DFT results

DFT-PBEsol predicts that Ge1 Si1 in P63/mmc has a cell volume per atom of 17.6 Å3/atom.
rev-vdW-DF2 gives Cr1 S2 Se2 Ta1 in P3m1 (under biaxial strain of -1.5% in the (0001) plane) a cell volume per atom of 18.6 Å3/atom.
DFT (LDA) gives PtPb2 in I4/mcm a cell volume per atom of 22.7 Å3/atom.
DFT-PBEsol predicts that ZrHf3Si8 in C222 has a cell volume per atom of 15.9 Å3/atom.
DFT-r2SCAN predicts that Sc2Al2C2Sn in R3m has a cell volume per atom of 17.4 Å3/atom.
DFT-PBEsol gives cubic caesium manganese fluoride (remark: not the ground state; doubtful) a cell volume per atom of 16.1 Å3/atom.
DFT (LDA) predicts that Se in C2/m has a cell volume per atom of 21.5 Å3/atom. Experiment gives Se (P21/c) a volume of 30.28 Å³/atom (diffraction).
PET-OMAD-S (machine-learned potential) predicts that O2 S1 Zn3 in Imm2 (under 12 GPa pressure) has a cell volume per atom of 12.7 Å3/atom.
CHGNet 0.3.0 (machine-learned potential) predicts that La4Ni3O8 in I4/mmm (+1% biaxial strain in the (001) plane) has a cell volume per atom of 14.0 Å3/atom. When unstrained La4Ni3O8 (I4/mmm) is measured, the volume is 13.72 Å³/atom (diffraction).
MACE-MPA-0+D3(BJ) (machine-learned potential) predicts that Al1 Bi1 O6 Sc2 in R3 (R3 chemical order, 88% hetero-pairs) has a cell volume per atom of 11.9 Å3/atom.
DFT-PBE predicts that Cr1 Mo1 N2 in P3m1 (remark: doubtful) has a cell volume per atom of 9.2 Å3/atom.
DFT (LDA) gives Hg1 S1 Se1 Zn1 in P3m1 a cell volume per atom of 23.0 Å3/atom.
Tersoff (force field) gives SiO2 (silicon(IV) oxide) in P6222 (under biaxial strain of -1.2% in the (0001) plane) a cell volume per atom of 14.2 Å3/atom. In the lab, unstrained SiO2 (P6222) shows a volume of 13.23 Å³/atom (diffraction).
PET-OMAD-S (machine-learned potential) gives V2AlC MAX phase in P63/mmc (+2% biaxial strain in the (0001) plane) a cell volume per atom of 12.0 Å3/atom.
DFT-PBE gives tetragonal CuMnAs in P4/nmm (under biaxial strain of -1.5% in the (001) plane) a cell volume per atom of 14.2 Å3/atom.
DFT (LDA) predicts that Cr2S3 (chromic sulfide) in R-3 has a cell volume per atom of 14.8 Å3/atom.
GFN1-xTB (tight binding) predicts that GaAlPAs in R3m (-1% biaxial strain in the (11-20) plane) has a cell volume per atom of 22.0 Å3/atom.
DFT-PBE gives Al2AsSb in P-4m2 (+1% uniaxial strain along [110]) a cell volume per atom of 27.0 Å3/atom.
PET-MAD-S 1.6 (machine-learned potential) predicts that Mo3 N2 in R3m has a cell volume per atom of 11.2 Å3/atom.
LAK predicts that anti-ThCr2Si2-type Gd2BiO2 has a cell volume per atom of 21.8 Å3/atom.
LAK gives CoCuAl in F-43m a cell volume per atom of 14.3 Å3/atom.
DFT-PBEsol predicts that H7 Na5 O18 Se4 in P-1 (under biaxial strain of +2.4% in the (010) plane) has a cell volume per atom of 12.3 Å3/atom. In the lab, unstrained H7 Na5 O18 Se4 (P-1) shows a volume of 11.94 Å³/atom (diffraction).
PET-OMAD-S (machine-learned potential) gives N5 Ti4 Zr1 in R-3m a cell volume per atom of 9.8 Å3/atom.
PET-OMat-S (machine-learned potential) gives NiB (nickel monoboride) in P63/mmc (under biaxial strain of +2% in the (0001) plane) a cell volume per atom of 8.7 Å3/atom. Experiment gives unstrained NiB (Cmcm) a volume of 8.02 Å³/atom (diffraction).